Compound; Symmetry; Case; expt.; Theory; Remark; Result
HgSiBi2; #156; -; -; MACE-MPA-0 (machine-learned potential); -; "shear modulus (VRH average) 2.69 GPa; E_VRH 7.82 GPa; elastic stiffness coefficient c11 29.02 GPa; elastic stiffness coefficient c12 25.40 GPa; elastic stiffness coefficient c13 26.47 GPa; elastic stiffness coefficient c33 42.53 GPa"
Sn2Si6C5Ge3; P3m1; +3% shear strain between [1-100] and [0001]; -; rev-vdW-DF2; -; calculated Eg 0.00 eV
A15 Nb3Pt; Pm-3n; at 6 GPa; -; LAK; -; density of electronic states g(E) within roughly 0.2 eV on either side of the Fermi level 1.192 states/eV per atom
PbSnBa2O6; #123; under biaxial strain of -3% in the (100) plane; -; DFT-PBEsol; -; "unit-cell parameter c 8.158 Å; crystal density 8.133 g/cm^3; ⟨dNN⟩ 2.205 Å; smallest first-neighbour distance of barium 2.857 Å; longest Ba–neighbour distance in the first coordination sphere 2.981 Å; lattice strain Δd/d0 of the (100) planes 1.842 %"
Hf3S4Se2; #164; -; -; HSE06@PBE; -; calculated Eg 0.88 eV
ZnGeO3 (zinc metagermanate); #161; cell parameters taken from ZnSnO3; -; TPSS; doubtful; hole eff. mass (directional harmonic avg.) 2.229 mₑ
NiO (nickel oxide); #166; -; shear modulus 90.5 GPa (trigonal, single crystal, 296 K, Hill average from single-crystal constants, ultrasonic pulse), Young's modulus 231.9 GPa (single crystal, 298 K, Voigt-Reuss-Hill average of measured pseudocubic elastic constants); DFT-PBEsol; -; "shear modulus (VRH average) 77.28 GPa; E_VRH 207.9 GPa; elastic stiffness coefficient c11 324.6 GPa; elastic stiffness coefficient c12 165.7 GPa; elastic stiffness coefficient c13 186.3 GPa; elastic stiffness coefficient c33 288.5 GPa"
SnCSi14; P-42m; -; -; optB86b-vdW; doubtful: it includes the strain energy of another functional's geometry; formation enthalpy 0.11 eV atom⁻¹
CrSi2 (chromium disilicide); #181; uniaxial strain ε = -1.2% along [0001]; unstrained CrSi2 (C40, P6222): electron mass 12 m_e (density-of-states); DFT-r2SCAN; -; CBM effective mass 0.90 mₑ
Al2Cu; I4/mmm; -1% uniaxial strain along [100]; unstrained Al2Cu (I4/mcm): volume 14.96 Å³/atom (diffraction); DFT-PBE; -; mean atomic volume 14.6 Å3/atom
Co2RhIr; #8; uniaxial strain ε = +1% along [010]; -; DFT-PBEsol; -; net magnetization 0.63 μB/atom
ordered Hf0.25Zr0.25Ti0.5Si; #6; uniaxial strain ε = -1.5% along [001]; -; DFT-PBE; -; "lattice parameter a 5.175 Å; cell length b 3.742 Å; unit-cell parameter c 6.678 Å; crystal density 6.137 g/cm^3; ⟨dNN⟩ 2.546 Å; smallest first-neighbour distance of hafnium 2.673 Å"